{"compound": "K2Ce(PO4)2", "space_group": "I41/amd", "experiment": "a = 7.032, c = 16.68 Å (diffraction)", "method": "PBE+D3", "cell length a [Å]": 6.877, "unit-cell parameter c [Å]": 17.764}
{"compound": "orthorhombic barium hydride", "experiment": "a = 6.782, b = 4.16, c = 7.843 Å (orthorhombic cotunnite-type, 298 K, Pnma setting, neutron powder diffraction, on the paper's own axes)", "method": "PBE", "cell length a [Å]": 6.826, "lattice parameter b [Å]": 4.155, "unit-cell parameter c [Å]": 7.845}
{"compound": "BiTeI (bismuth telluride iodide)", "space_group": "P3m1", "experiment": "a = 4.31, c = 6.83 Å (CdI2 type (C6))", "method": "r²SCAN+D4", "cell length a [Å]": 4.373, "unit-cell parameter c [Å]": 7.075}
{"compound": "half-Heusler HfPdSn", "space_group": "F-43m", "experiment": "a = 6.299 Å (diffraction)", "method": "PBEsol", "cell length a [Å]": 6.284}